First-principles data

Calculations on HfUPbS$_6$ in P$\bar{3}$1c with r²SCAN+rVV10 yield a cell volume per atom of 25.4 Å3/atom.
Calculations on Pt6Cu5 in P1 with r2SCAN meta-GGA yield a cell volume per atom of 13.8 Å3/atom.
Calculations on MoTlRb$_2$Cl$_6$ in P2$_1$/m with r²SCAN+U+rVV10 yield a cell volume per atom of 30.4 Å3/atom.
With r²SCAN+rVV10, we obtain for GdRhI in P-3m1 a cell volume per atom of 29.1 Å3/atom.
With r²SCAN+rVV10, we obtain for C$_{18}$H$_{20}$N$_8$O$_2$Pd in P$\bar{1}$ a cell volume per atom of 9.4 Å3/atom.
With r²SCAN+rVV10, we obtain for Ra$_3$NCl$_3$ in C2/m a cell volume per atom of 34.8 Å3/atom.
With r2SCAN meta-GGA, we obtain for Ni$_2$RaS$_4$ in P2$_1$/m a cell volume per atom of 21.1 Å3/atom.
With r2SCAN meta-GGA, we obtain for Ir$_4$Ru$_2$La$_9$ in P$\bar{3}$c1 a cell volume per atom of 29.5 Å3/atom.
With r2SCAN meta-GGA, we obtain for PdMnY$_2$C in P4/mmm a cell volume per atom of 18.7 Å3/atom.
Calculations on YP$_5$O$_{14}$ in C2/c with r2SCAN meta-GGA yield a cell volume per atom of 12.9 Å3/atom. Experiment gives YP5O14 (Pnma) a volume of 12.38 Å³/atom (296 K, diffraction).
With r2SCAN meta-GGA, we obtain for Sc$_8$La in I4/mmm a cell volume per atom of 26.4 Å3/atom.
With r2SCAN meta-GGA, we obtain for PtSr$_2$GeN in P2$_1$/m a cell volume per atom of 23.1 Å3/atom.